Ta₄W₃ in Cm, No. 8 by r2SCAN+SOC (remark: doubtful: it includes the strain energy of another functional's geometry) => formation energy -0.1 eV per atom
orthorhombic GdAlO₃, Ge incorporated on the Al sublattice, 1 in 8 by SevenNet-l3i5 (machine-learned potential) => substitution energy E_sub 5.3 eV
ordered Nb₃Te₀.₅S₀.₅ in Pm3̄, No. 200 by DFT-PBEsol (remark: doubtful: the cell and its end members may not have kept one structure) => mixing enthalpy with respect to Pm3̄n Nb₃Te and Pm3̄n Nb₃S 45.19 meV atom⁻¹
Rh₅Cu (101) surface in P4/mmm, No. 123, 7.8 Å film by DFT-HSE06 => theoretical energy gap 0.0 eV
YPd3Au4 in Immm, (100) surface, 5.9 Å film by DFT-r2SCAN => surface energy σ 1.4 J/m^2
CaLaPd2As2 in P-3m1 by PET-OMat-S (machine-learned potential) => G_H 26.93 GPa, Hill Young's modulus E_H 72.16 GPa, elastic stiffness constant C11 144.2 GPa, elastic stiffness constant C12 94.23 GPa, elastic stiffness constant C13 42.86 GPa, elastic stiffness constant C33 82.71 GPa
La₃ScPd₁₂ in P4/mmm, No. 123 by DFT-PBEsol => density of electronic states g(E) within roughly 0.4 eV on either side of the Fermi level 0.448 states/eV per atom
CaMg₆Y in P4/mmm, No. 123, Li incorporated on the Mg sublattice (site 1 of 2), 1 in 24 by MS0 => density of electronic states g(E) within roughly 0.4 eV on either side of the Fermi level 0.648 states/eV per atom
PtNi₃Ge₂ in P4mm, No. 99, Ga incorporated on the Ge sublattice (next to 5 Ni and 4 Pt), 25% Ga by DFT-r2SCAN => a 3.552 Å, c-axis lattice parameter 6.123 Å, ⟨d_NN⟩ (dopant site, 9-fold coordination) 2.489 Å, volume change per atom -0.463 %
hexagonal ZrO in P-62m by DFT-HSE06 => density of electronic states g(E) within roughly 0.2 eV on either side of the Fermi level 0.018 states/eV per atom
Zr2TiGeO8 in P1 by TASK => theoretical largest eigenvalue gap in the neighborhood of the Fermi level 4.003 eV, theoretical gap between the highest occupied and lowest unoccupied levels 4.003 eV
KZn4P3 in R-3m, (11-20) surface, 6.0 Å film by DFT-PBEsol => ionisation energy 4.3 eV
Ta5Cr in Cmmm, (010) surface, 13.6 Å film by DFT-r2SCAN => density of electronic states g(E) within roughly 0.2 eV on either side of the Fermi level 1.193 states/eV per atom
NbW3Se5Te3 in P1, Br substituting for Se (site 5 of 5), 1 in 10 by DFT-r2SCAN => density of electronic states g(E) within roughly 0.4 eV on either side of the Fermi level 0.317 states/eV per atom
Rb₂MnCu₂Te₄, slab cut parallel to the (110) plane, about 8 Å thick (on the ordered crystal's own axes) by DFT-PBEsol => a 7.020 Å, lattice parameter b 10.26 Å, average nearest-neighbour interatomic distance 2.741 Å, z_max − z_min of the atomic positions 8.318 Å
CaSn2Br6 in C2/m, sheet, 1 layer by DFT-HSE06 => theoretical lowest direct bandgap 3.611 eV, hole effective mass m_h* harmonically averaged over directions 1.709 m₀
TaSi₂ in P3₂12, No. 153, Ru incorporated on the Si sublattice, 1 in 18 by DFT-r2SCAN => a 4.774 Å, c-axis lattice parameter 6.622 Å, ⟨d_NN⟩ (dopant site, 14-fold coordination) 2.837 Å, volume change per atom 0.880 %
AgBi₂Se₃Cl in P2₁/m, No. 11 by DFT-HSE06 => theoretical energy gap 1.0 eV
CaPd₂Au₄ in I4/mmm, No. 139, Cd incorporated on the Au sublattice, 1 in 16 by TM (remark: doubtful: it includes the strain energy of another functional's geometry) => substitution energy E_sub -0.3 eV
V₃Cr₃Ge₂ in R32, No. 155 by DFT-HSE06 => density of electronic states g(E) within roughly 0.2 eV on either side of the Fermi level 0.348 states/eV per atom
Ca₂Cu₃ (101̄0) surface in P3̄m1, No. 164, 10.6 Å film by DFT-r2SCAN => theoretical energy gap 0.0 eV
Sc5NiAg4 in P4/mmm, (110) surface, 9.3 Å film by DFT (LDA) => workfunction 3.2 eV
In2F3 in C2/m by DFT-PBEsol => conduction-band effective mass 0.77 m₀
NaNpCO₅ (100) surface in Pmn2₁, No. 31, 4.9 Å film by DFT-PBEsol => average nearest-neighbour interatomic distance 1.594 Å, slab thickness d between the centres of the outermost atoms 6.982 Å, separation of the closest pair of atoms 1.244 Å
L10 NiFe, Au incorporated on the Ni sublattice, 1 in 16 by r2SCAN+rVV10 => density of electronic states g(E) within roughly 0.4 eV on either side of the Fermi level 0.608 states/eV per atom, spin polarisation near the Fermi level -55.43 %, total spin magnetic moment of the cell 56.2 μ_B, largest single-site spin moment (m_max) 2.996 μ_B
Co2AgCu2 in R-3m, Mg substituting for Ag, 1 in 7 by r2SCAN+rVV10 => density of electronic states g(E) within roughly 0.4 eV on either side of the Fermi level 0.544 states/eV per atom, spin polarisation near the Fermi level -50.42 %, largest single-site spin moment (m_max) 1.953 μ_B
SrBiF₅ (010) surface in C2/c, No. 15, 8.0 Å film by SevenNet-l3i5 (machine-learned potential) => surface energy σ 0.5 J/m^2
SiC in P42/mnm by DFT-PBEsol => bulk elastic modulus 206 GPa; vs measured: SiC (zinc blende (3C, beta), F-43m): bulk modulus 225 GPa (quoted earlier experiment)
Zr4ZnCdO in P-1 by DFT-PBEsol => V/N 18 A^3/atom
CuGaOS in P2₁/c, No. 14 by HSEsol => theoretical lowest direct bandgap 1.101 eV
HfTiMoNi in F-43m, neutral Mo vacancy, 32-atom cell, from the pure elements by SevenNet-0 (machine-learned potential) => defect formation enthalpy ΔH_f 0.3 eV
Co₆CuAg₂Al₆ in Fmmm, No. 69 by DFT-PBEsol => average distance from Ag to its 14 nearest neighbors 2.856 Å